Formula & Symmetry & Case & measured & Functional & Remark & Result \\
\hline
Co8SiGe3 & P-6m2 & at 5 GPa & - & PBEsol & - & near-Fermi-level density of states (DOS, window half-width ≈ 0.4 eV) 1.147 states/eV per atom \\
trigonal AsNPbZr & P3m1 & - & - & PBEsol & doubtful: it includes the strain energy of another functional's geometry & E$_f$ -0.5 eV atom⁻¹ \\
monoclinic Al$_2$Ga$_3$N$_6$Sc & Cm & -0.75% uniaxial deformation along [100] & - & PET-OMAD-S (machine-learned potential) & - & cell volume per atom 11 A^3/atom \\
BiCu3S3 & R-3 & +1.6% biaxial strain in the (0001) plane & BiCu3S3 (P212121): smallest direct gap = 1.18 eV (film, 80 K, optical absorption onset) & WC & - & theoretical lowest direct bandgap 0.476 eV \\
orthorhombic GeLaLiP$_2$ & Pmmm & - & - & PET-OMAD-S (machine-learned potential) & - & G$_H$ 18.75 GPa; polycrystalline Young's modulus (Hill) 51.10 GPa; ν$_{VRH}$ 0.362; polycrystalline longitudinal sound velocity 4.175 km s⁻¹; polycrystalline shear wave velocity 1.940 km s⁻¹; elastic Debye temperature θ$_D$ 245.1 K \\
KScZr2O6 & Amm2 & - & - & SevenNet-0 (machine-learned potential) & - & cell volume per atom 15 A^3/atom \\
cubic BiFeO$_3$ & Pm$\bar{3}$m & - & BiFeO3 (R3c): volume = 12.46 Å³/atom (298 K, diffraction) & r2SCAN & - & cell volume per atom 12 A^3/atom \\
orthorhombic Al$_3$Ga$_3$NP$_5$ & Pmm2 & - & - & LDA & doubtful & electron band mass 0.25 m_e \\
WS2 & - & sheet, +3% biaxial strain in its plane & - & PBEsol & without LO-TO splitting & highest optical phonon frequency at Γ 423 1/cm \\
2H-germanium & - & starting from the lonsdaleite prototype & Ge (Fd-3m): shear modulus = 54.6 GPa, Young's modulus = 132 GPa & GFN1-xTB (tight binding) & - & G$_H$ 30.49 GPa; polycrystalline Young's modulus (Hill) 79.85 GPa; C11 113.5 GPa; C12 55.85 GPa; C13 40.57 GPa; C33 127.5 GPa \\
galena (PbS) & Fm-3m & +3.6% uniaxial strain along [111] & - & PBE & - & ΔE vs. the undeformed cell 5.891 meV atom⁻¹; uniaxial stress σ (positive in tension) 2.024 GPa \\
monoclinic CaCdI$_4$ & P2/m & - & - & PBE+D3(BJ) & without LO-TO splitting & highest optical phonon frequency at Γ 203 1/cm \\